[r²SCAN] NaK₂Cl₃ (space group No. 139): theoretical bandgap energy = 5.7 eV
[DFT-LDA] ZnPbP₂ (space group No. 122): theoretical bandgap energy = 0.0 eV
[HSE] NbAs (space group No. 109), +2.4% biaxial strain parallel to (100), zero out-of-plane strain: theoretical bandgap energy = 0.0 eV [experiment: unstrained NbAs (I41md): band gap 0 eV (metallic, no gap)]
[rVV10] Sc3AsSe3Te3 (space group R3m): theoretical bandgap energy = 0.3 eV
[HSE] BaAgO2 (space group Cmcm), on the lattice of BaRhO2 (remark: doubtful: the run may have ended in a false, metastable or unconverged electronic or spin state): theoretical bandgap energy = 0.0 eV
[HSEsol] Ge4P5N3 (space group R3): theoretical bandgap energy = 0.0 eV
[HSE12s] L10 VPt: theoretical bandgap energy = 0.0 eV
[HSE] Zr₄RhGa (space group No. 97): theoretical bandgap energy = 0.0 eV